DFT results

Q: What does PET-OMAD-S (machine-learned potential) give for defect chalcopyrite In2Se4Zn?
A: The atomic volume is 26.5 A^3/atom.
When it is measured, the volume is 26.60 Å³/atom (diffraction).